{"compound": "Cu2O", "space_group": "Pn-3m", "experimental value": "band gap 2.17 eV (cuprite, single crystal, 1.2 K, optical absorption)", "method": "PBEsol+D3(BJ)", "calculated direct band gap [eV]": 0.592}
{"compound": "AlBN2", "space_group": "P-6m2", "method": "rev-vdW-DF2", "calculated direct band gap [eV]": 2.014}
{"compound": "BaMg2P2", "space_group": "P-3m1", "system": "(10-10)-plane biaxial strain: +2.4%", "method": "PBE+D3(BJ)", "calculated direct band gap [eV]": 1.629}
{"compound": "stishovite (SiO2)", "space_group": "P42/mnm", "system": "+2.4% uniaxial strain along [110], other dimensions held", "experimental value": "unstrained SiO2 (P42/mnm): optical gap 8.75 eV (single crystal, 290 K, optical absorption threshold)", "method": "GW (G0W0 from PBE)", "calculated direct band gap [eV]": 7.410}
{"compound": "GeO2Zn", "space_group": "Cmc2_1", "method": "HSE06@PBE", "calculated direct band gap [eV]": 3.023}
{"compound": "ordered In1.5Al0.5O3", "space_group": "Cm", "method": "PBEsol", "calculated direct band gap [eV]": 1.230}
{"compound": "In6O12W", "space_group": "R-3", "method": "PBEsol", "calculated direct band gap [eV]": 2.154}
{"compound": "BaSrHfTiO6", "space_group": "Pmmm", "system": "-1% uniaxial strain along [001]", "method": "r²SCAN", "calculated direct band gap [eV]": 2.897}
{"compound": "HfO9Sr3Zr2", "space_group": "P4/mmm", "system": "constrained to the Sr3HfTi2O9 lattice", "method": "HSE06", "calculated direct band gap [eV]": 5.374}
{"compound": "Lu2InGaO6", "space_group": "P-3m1", "system": "on the lattice of Sc2InGaO6", "method": "HSE06", "calculated direct band gap [eV]": 3.486}
{"compound": "wurtzite CdTe", "space_group": "P6_3mc", "experimental value": "CdTe (P63mc): band gap 1.47 eV (film, UV-Vis absorption)", "method": "PBE0@PBE", "calculated direct band gap [eV]": 2.242}
{"compound": "Li4CaN2", "space_group": "I41/amd", "system": "-1.2% biaxial strain in the (001) plane", "method": "PBEsol", "calculated direct band gap [eV]": 1.628}